Task: estimate the HSE06 result for ordered InGaS₂.₅Se₀.₅ (C2) (under uniaxial strain of -3% in the [100] direction).
Answer: volume 20 Å³ per atom

Q: What does PBEsol give for CsCl-type RhIn (Pm-3m) (-0.8% biaxial strain in the (110) plane)?
A: The volume is 16 Å³ per atom.
Measurements on unstrained RhIn (Pm-3m) find a volume of 16.32 Å³/atom (diffraction).

Q: What does PBEsol give for ZrNi2As2 (I4/mmm)?
A: The volume is 15 Å³ per atom.

Task: estimate the BEEF-vdW result for ordered LiIn₀.₅Al₀.₅Se₀.₅S₁.₅ (P1).
Answer: volume 22 Å³ per atom

Task: estimate the HSE06+D3 result for CuNCO (P2₁/m).
Answer: volume 15 Å³ per atom

Task: estimate the vdW-DF-C09 result for tetragonal CHN (I4mm) (external pressure of 1.5 GPa).
Answer: volume 10 Å³ per atom

Q: What does r2SCAN give for KLaS₂ (R3̄m)?
A: The volume is 29 Å³ per atom.
Measurements on it find a volume of 28.79 Å³/atom (300 K, diffraction).

Task: estimate the PET-MAD-S 1.6 (machine-learned potential) result for CuPtSn₈ (C222).
Answer: volume 24 Å³ per atom

Task: estimate the PET-OMat-S (machine-learned potential) result for SrPt₂B₂C (I4/mmm).
Answer: volume 14 Å³ per atom

Q: What does PET-OMat-S (machine-learned potential) give for V₃Mo₂ (R3̄m) (under uniaxial strain of -1.5% in the [0001] direction)?
A: The volume is 14 Å³ per atom.

Task: estimate the SevenNet-l3i5 (machine-learned potential) result for WTi₅C₆ (P6̄m2).
Answer: volume 11 Å³ per atom

Q: What does HSE06 give for ZrAuAl (P6₃/mmc) (under uniaxial strain of -3% in the [112̄0] direction)?
A: The volume is 18 Å³ per atom.

Task: estimate the PBEsol result for Hf₃VC₄ (I4/mmm).
Answer: volume 11 Å³ per atom

Task: estimate the revPBE0+SOC result for Pb₃Sn₂S₃Se₂ (R3m) (external pressure of 0.5 GPa).
Answer: volume 28 Å³ per atom

Q: What does LDA give for CaBi (P6₃/mmc) (-1.6% (0001) biaxial strain)?
A: The volume is 32 Å³ per atom.

Task: estimate the vdW-DF2 result for Nb₂Ti₂CN₂ (Imm2).
Answer: volume 12 Å³ per atom

Q: What does MACE-MPA-0 (machine-learned potential) give for InAsO₄ (I4̄)?
A: The volume is 20 Å³ per atom.

Task: estimate the LDA result for TaPt (Cmcm) (+3% biaxial strain in the (010) plane).
Answer: volume 16 Å³ per atom

Task: estimate the PBEsol result for CN (Pnnm).
Answer: volume 6 Å³ per atom

Task: estimate the r2SCAN result for ordered Rb₀.₅Na₀.₅InSi (P4mm).
Answer: volume 29 Å³ per atom

Q: What does r2SCAN give for MgHfZrPd (P4mm)?
A: The volume is 20 Å³ per atom.

Q: What does LDA give for 1T-SiTe₂ (P3̄m1) (+1.2% (0001) biaxial strain)?
A: The volume is 26 Å³ per atom.

Q: What does PBEsol give for Sc2VPd3 (P2/m)?
A: The volume is 16 Å³ per atom.

Task: estimate the HSE06 result for Rb₅AgC₂O₆F₂ (Pm).
Answer: volume 19 Å³ per atom